DFT results

[r2SCAN] Y3SbO7 in Cmcm: net moment = 0.0 μB/atom
[r2SCAN] Ta4Tc in I4/m: width of the hyperbolic range of photon energy = 0.00 eV, chroma C* = 2, lightness L* = 77.8, redness a* = 2, yellowness b* = 1, least plasma energy over polarisations = 5.25 eV
[PBEsol] Sr4CdTl3 in I4/mmm: bulk modulus = 30 GPa
[r²SCAN+U] LiCrGe2O6 in C2/c: density = 4.47 g/cm³, energy above competing phases = 43 meV/atom
[r²SCAN+U] MgNb4VO12 in P1: bulk modulus = 109 GPa
[r²SCAN+rVV10] Y6In2O in Fm-3m (remark: the magnetic order is undecided): largest atomic moment = 0.20 μB, magnetisation = 0.00 T, size of the spin polarisation at Fermi level = 0.00 %, lead of parallel spins over the best other order = -1 meV per magnetic atom
[r²SCAN, harmonic] L21 Co2NbAl: top of the phonon spectrum by r2SCAN = 356 cm⁻¹, lowest phonon among the waves that double the cell (negative if imaginary) by r2SCAN = 141 cm⁻¹, ratio of the lowest phonon gap's upper edge to its lower (1 if there is no gap) by r2SCAN = 1.29, harmonic heat capacity per volume at 298 K by r2SCAN = 2.85 MJ/(m³·K)
[linear response in PBEsol] Nb4V2Si5 in Ibam: electron-phonon coupling λ = 0.56
[PBE0] Sc2Ti2O7 in C2/m: static permittivity = 15
[r2SCAN] Mg6Se5S(21-30) slab in P31m: surface energy = 0.5 J/m2
[r²SCAN, intrinsic part, bands filled at 300 K] AgSbTe2 in P4/mmm: spin Hall conductivity in r2SCAN with the spin along its own flow = 211 ħ/e S/cm, spin Hall conductivity in r2SCAN = 311 ħ/e S/cm
[r²SCAN+rVV10] half-Heusler ScNiBi: shear modulus = 63 GPa, Young's modulus = 157 GPa
[HSE06] LiCuGa2Te4 in I-4: calculated band gap = 1.8 eV
[r²SCANh] Rb2Mo(O2)4 in P2_1/c: calculated least direct gap = 2.94 eV, calculated band gap with spin-orbit coupling = 2.88 eV, density = 3.71 g/cm³, energy above competing phases = 299 meV/atom
[r2SCAN] CsNdZnTe3 in Cmcm: volume = 39 Å³/atom; vs measured: volume = 36.83 Å³/atom (153 K, diffraction)
[r2SCAN] YCuSi2 in Cmcm: energy above competing phases = 53 meV/atom, cohesive energy = 4.95 eV/atom, states at Fermi level = 0.17 per eV per atom
[r²SCAN+U] Mg2FeO4 in Cmmm: bulk modulus = 135 GPa
[r2SCAN] Nb2O3 in C2/c: energy of formation = -2.5 eV/atom
[r²SCAN+rVV10] LiSb4Te7 in P-3m1, wavelength: 750, thickness: 10: least plasma energy over polarisations = 1.00 eV, ratio of the second-greatest to the greatest of the three principal plasma energies = 1, reflectance at 750 nm = 57 %, plasmonic quality −ε1/ε2 at 750 nm = 0.00, lightness L* = 83, redness a* = 0.00
[r2SCAN] SmZn2 in Imma (remark: 4f moments left out): net moment = 0.0 μB/atom
[r2SCAN] Ga7BN8 in Cm: shear modulus = 123 GPa, Young's modulus = 309 GPa
[r2SCAN] Ba5O(AsO4)3 in P63/m: bulk modulus = 63 GPa
[r²SCAN, from the optical spectrum] Nb3Bi in Pm-3n: plasma energy of the free electrons = 2.21 eV
[r2SCAN] ThRh2In2 in Cmc2_1: ratio of the second-greatest to the greatest of the three principal plasma energies = 0.75, share of sunlight that a flat surface absorbs = 38 %, transmittance of daylight through a film 10 nm thick = 23 %, plasmonic quality −ε1/ε2 at 633 nm = 0.23, reflectance at 633 nm = 58 %, contrast of the reflectance between polarisations at 633 nm = 7 points
[r2SCAN] PuSbTe in P4/nmm: net moment = 0.0 μB/atom
[r2SCAN] NaNbO(P2O7) in P21/c: calculated band gap = 3.9 eV
[HSE06] ZnAl2Se2S2 in C2: calculated band gap = 3.5 eV
[r²SCAN+rVV10] ordered Hg0.8Zn0.2Te in R3m: density = 7.49 g/cm³, energy above competing phases = 14 meV/atom, cohesive energy = 1.92 eV/atom
[r²SCAN, from the optical spectrum] CaUPt2Ge2 in Pmn2_1, wavelength: 633, thickness: 10: plasma energy of the free electrons = 1.37 eV
[r2SCAN] Fe6AlB2(112) slab in Immm: work function = 4.5 eV
[r2SCAN] Y4IrTe in Pnma: shear modulus = 31 GPa, Young's modulus = 80 GPa
[r2SCAN] BaZnOTe in P3m1: energy of formation = -1.8 eV/atom